First-principles data

Within AM05, L12 Fe3Al in Pm-3m (spins ferromagnetic) is found to have a density of states within about 0.4 eV of the Fermi level of 0.741 states/eV per atom, a spin polarisation near the Fermi level of -30.02 % and a largest spin moment on one atom of 2.292 μB. Experiment gives Fe3Al (bcc, CsCl superlattice) an ordered moment of 1.46 μB (for Fe, Fe I site).
Within SevenNet-0 (machine-learned potential), Li$_2$HfWO$_6$ in R3, rhombohedral (remark: without LO-TO splitting) is found to have a highest zone-center phonon of 838 cm⁻¹.
Within SCAN, tetragonal lead titanate (+1.6% uniaxial strain along [001]) (remark: doubtful: it relaxed to a cell whose proportions differ from the given one's by over 8%; without LO-TO splitting) is found to have a highest zone-center phonon of 701 cm⁻¹. Experimentally, unstrained PbTiO3 (tetragonal, P4mm) has a highest zone-centre phonon of 794 cm⁻¹ (single crystal, A1(LO3) mode, Raman).
RuNbO4 in I-4m2 was studied in HSE06, where its magnetic moment equals 0.17 μB per atom.
Within LDA, Sr2MnO4 in I4/mmm (+2.25% shear strain between [100] and [001]) is found to have a magnetic moment of 0.00 μB per atom.
MnMoCS in P$\bar{6}$m2, hexagonal was studied in PW91 (remark: doubtful: it includes the strain energy of another functional's geometry), where its formation energy equals -0.16 eV per atom.
Within HSE06@PBE, a sheet of tungsten ditelluride (WTe$_2$) is found to have a theoretical smallest direct gap of 1.665 eV.
CrTiCN in Cm, monoclinic (+2% biaxial strain in the (001) plane) was studied in PBEsol, where its density of states within about 0.4 eV of the Fermi level equals 0.367 states/eV per atom, its largest spin moment on one atom equals 1.596 μB, its energy relative to the unstrained cell equals 12.85 meV/atom and its mean in-plane stress, positive in tension equals 11.38 GPa.
A sheet of SnSeTe was studied in PBEsol (remark: without LO-TO splitting), where its highest zone-center phonon equals 227 cm⁻¹.
CsVSi$_2$O$_6$ in Pmn2$_1$, orthorhombic was studied in r²SCAN, where its largest spin moment on one atom equals 1.840 μB.
Within rSCAN, TiCoNi$_2$Si$_4$ in Pm, monoclinic (remark: doubtful: it includes the strain energy of another functional's geometry) is found to have a formation energy of -0.33 eV per atom.
Within PBEsol, Cs$_4$P$_2$S$_5$ in Cm, monoclinic is found to have an electron effective mass of 1.10 electron masses.
bismuth oxyselenide (Bi$_2$O$_2$Se) in I4/mmm, tetragonal (+1.6% biaxial strain in the (001) plane) was studied in PBEsol, where its lattice constant a equals 3.936 Å, its lattice constant c equals 12.00 Å, its density equals 9.445 g/cm³, its mean distance to the nearest neighbour equals 2.520 Å, its shortest distance from Bi to its first shell of neighbours equals 2.327 Å and its longest distance from Bi to its first shell of neighbours equals 2.327 Å. In experiments on unstrained Bi2O2Se (body-centred tetragonal layered, I4/mmm), a = 3.89 Å (X-ray diffraction).
Within PBE, Ru$_3$NiGe$_6$ in P$\bar{4}$c2, tetragonal is found to have a volume of 15.4 Å³ per atom.
AlB2-type VB2 in P6/mmm (+1.6% uniaxial strain along [1-100]) was studied in PET-OMat-S (machine-learned potential) (remark: without LO-TO splitting), where its highest zone-center phonon equals 902 cm⁻¹.
Within r²SCAN, MoGeSi in I4mm, tetragonal (+1% biaxial strain in the (001) plane) (remark: doubtful) is found to have a density of states within about 0.2 eV of the Fermi level of 0.081 states/eV per atom.
orthorhombic ZnGeN2 in Pna21 (+3% biaxial strain in the (001) plane, other dimensions held) was studied in PBE, where its theoretical band gap equals 1.48 eV. Measurements on unstrained ZnGeN2 (Pna21) find a band gap of 3.42 eV (powder).
monoclinic copper germanium sulfide was studied in GLLB-SC, where its theoretical smallest direct gap equals 0.910 eV. When it is measured, the band gap is 1.59 eV (exciton photoluminescence).
Within WC, Hg$_2$MgSe$_2$Te in Immm, orthorhombic is found to have a formation energy of -0.50 eV per atom.
Within HSE06, cubic diamond (carbon) is found to have a theoretical smallest direct gap of 7.000 eV. As measured, it has a smallest direct gap of 7.3 eV (diamond, 298 K).
Within r²SCAN, B2 RuTi is found to have an elastic constant C44 of 93.38 GPa, a Poisson's ratio (Hill average) of 0.280, a longitudinal speed of sound in a polycrystal of 6.747 km/s, a transverse speed of sound in a polycrystal of 3.728 km/s and an elastic Debye temperature of 507.5 K.
Within MACE-MPA-0 (machine-learned potential), NaYSe$_2$ in R$\bar{3}$m, rhombohedral is found to have a volume of 26.3 Å³ per atom.
Within PBEsol, a sheet of hafnium diselenide (HfSe$_2$) (on the lattice of HfS2) (remark: without LO-TO splitting) is found to have a highest zone-center phonon of 239 cm⁻¹.
ordered BiTe$_{0.25}$Se$_{0.75}$ in R$\bar{3}$m, rhombohedral (+1% biaxial strain in the (0001) plane) was studied in PBEsol, where its lattice constant a equals 4.662 Å, its lattice constant c equals 36.04 Å, its density equals 8.816 g/cm³, its mean distance to the nearest neighbour equals 3.060 Å, its shortest distance from Te to its first shell of neighbours equals 3.196 Å and its longest distance from Te to its first shell of neighbours equals 3.196 Å.
SrHgPBr in Pmm2, orthorhombic was studied in LDA, where its theoretical band gap equals 0.29 eV.
Within PBEsol, Cs3LuF3Br3 in R3m (at 1 GPa) is found to have a density of 4.852 g/cm³ and a mean distance to the nearest neighbour of 2.585 Å.
Ru$_2$Co in P$\bar{6}$2m, hexagonal was studied in PBEsol, where its density equals 11.77 g/cm³, its mean distance to the nearest neighbour equals 2.553 Å, its lattice constant a equals 4.541 Å, its lattice constant c equals 4.126 Å and its mean distance from the Co site to its 12 nearest neighbours equals 2.584 Å.
Ca$_2$ScVO$_6$ in I4/m, tetragonal (-2% biaxial strain in the (001) plane) was studied in r2SCAN+rVV10 (remark: doubtful), where its hole mass (harmonic mean over directions) equals 0.708 m_e.
Within r²SCAN, InAl2N3 in Cmc21 (+1.5% uniaxial strain along [001]) (remark: doubtful) is found to have a hole mass (harmonic mean over directions) of 0.746 m_e.
Within HSE06, ReMoSSe3 in P3m1 (remark: doubtful) is found to have a largest spin moment on one atom of 0.773 μB.
ordered NiGe$_{0.5}$Si$_{0.5}$ in Pmn2$_1$, orthorhombic (-1% uniaxial strain along [010]) was studied in PBEsol, where its lattice constant a equals 3.395 Å, its lattice constant b equals 5.198 Å, its lattice constant c equals 5.633 Å, its density equals 7.286 g/cm³, its mean distance to the nearest neighbour equals 2.291 Å and its shortest distance from Ge to its first shell of neighbours equals 2.328 Å.
Cs$_4$CdPb$_3$Br$_{12}$ in Im$\bar{3}$m, cubic was studied in PBEsol, where its volume equals 38.5 Å³ per atom.